Computed values

| Crystal | Symmetry | System | Method | Remark | Result | experiment |
|---|---|---|---|---|---|---|
| ordered Sn0.5Si0.5O2 | I41md | - | SevenNet-0 (machine-learned potential) | - | volume 10 Å³ per atom | - |
| clinoenstatite (magnesium metasilicate) | - | +3.38% [010]/[001] shear strain | PBE | - | mean electron effective mass 0.42 electron masses | - |
| CsFeO4Ti | Imm2 | - | PBE+U | - | net magnetic moment 0.0 μB per atom | - |
| ordered W0.5Mo0.5BiBr | P-6m2 | - | LDA | - | density of states within about 0.2 eV of the Fermi level 1.118 states/eV per atom; spin polarisation near the Fermi level 3.12 %; largest spin moment on one atom 0.098 μB | - |
| MoReS8Sn2 | Pmm2 | -0.5% strain applied along the [001] axis | LDA | - | density of states within about 0.4 eV of the Fermi level 0.345 states/eV per atom | - |
| AlB2-type tantalum diboride | - | +0.75% isotropic strain within the (0001) plane | PBE | - | volume 9 Å³ per atom | unstrained TaB2 (P6/mmm): volume 8.90 Å³/atom (diffraction) |
| Pt2SSe3 | P-1 | - | PBE | doubtful: it includes the strain energy of another functional's geometry | formation energy -0.3 eV per atom | - |
| Al2BIn3N6 | P31m | +1% strain applied along the [0001] axis | PET-MAD-S 1.6 (machine-learned potential) | - | volume 12 Å³ per atom | - |
| InLiO | P4/mmm | - | LDA+SOC | - | density of states within about 0.2 eV of the Fermi level 0.161 states/eV per atom; mean Fermi velocity 7.325 10⁵ m/s | - |
| B2 NiMn | Pm-3m | -1.5% uniaxial strain along [111] | PBEsol | - | net magnetic moment 2.1 μB per atom | - |
| GePbSSe | R3m | - | MACE-MPA-0 (machine-learned potential) | - | shear modulus (Hill average) 13.93 GPa; Young's modulus (Hill average) 36.19 GPa; elastic constant C11 69.22 GPa; elastic constant C12 22.13 GPa; elastic constant C13 21.31 GPa; elastic constant C33 28.69 GPa | - |
| ordered GaP0.2As0.8 | R3m | +1.5% biaxial (0001) strain at constant perpendicular cell length | r²SCAN | - | mean distance to the nearest neighbour 2.443 Å; shortest distance from Ga to its first shell of neighbours 2.374 Å; longest distance from Ga to its first shell of neighbours 2.471 Å | - |
| rutile germania | - | +2.25% [100]/[001] shear strain | rigid-ion Morse (force field) | - | lowest optical phonon at the zone centre (negative if imaginary) 215.0 cm⁻¹ | - |
| BiCrMoSb3 | Pm | -2.4% strain applied along the [100] axis | MACE-MPA-0 (machine-learned potential) | - | volume 24 Å³ per atom | - |
| theta-tantalum nitride | P-6m2 | +1.5% isotropic strain within the (0001) plane | PBEsol | - | calculated band gap 0.0 eV | unstrained TaN (ε, hexagonal B35): band gap 0 eV (a metal, no gap) |
| GePdPtSi | Pmm2 | in the PdNiGeSi lattice | PBEsol | - | mean distance to the nearest neighbour 2.450 Å; mean distance from the Pt site to its 10 nearest neighbours 2.633 Å | - |
| Y2TaNbO8 | C2 | -3% uniaxial strain along [010] | PBE | - | volume 12 Å³ per atom | - |
| Ag2AlMg | Fm-3m | - | PET-OMat-S (machine-learned potential) | - | shear modulus (Hill average) 25.56 GPa; Young's modulus (Hill average) 69.11 GPa; elastic constant C11 89.34 GPa; elastic constant C12 72.13 GPa; elastic constant C44 50.86 GPa; Poisson's ratio (Hill average) 0.352 | - |
| Au3La | P4/mmm | - | PET-OMAD-S (machine-learned potential) | - | formation energy -0.4 eV per atom | - |
| ordered MgSnS0.5Te1.5 | Pmmm | - | PBEsol | - | volume 27 Å³ per atom | - |
| Rb2NaYF6 | Fm-3m | on the lattice of Cs2NaYF6 | PBE | - | Poisson's ratio (Hill average) 0.240; longitudinal speed of sound in a polycrystal 3.547 km/s; transverse speed of sound in a polycrystal 2.075 km/s; elastic Debye temperature 255.0 K | - |
| CdO | - | sheet, +1.2% biaxial strain in its plane | PBE | - | mean distance to the nearest neighbour 2.266 Å; height between the outermost atoms 0.006 Å; shortest distance from Cd to its first shell of neighbours 2.266 Å; longest distance from Cd to its first shell of neighbours 2.266 Å | - |
| PbSc2Te4 | Pnma | - | r²SCANh | - | calculated smallest direct gap 1.585 eV | - |
| ordered KCaAs0.5Sb0.5 | P4mm | - | WC | - | calculated band gap 1.3 eV | - |